How well do first-principles methods describe C12H12Cl4N2O2Pu (P-1)?

Volume: calculated: r²SCAN+rVV10 12.19 Å³/atom | expt.: 12.38 Å³/atom (100 K, diffraction)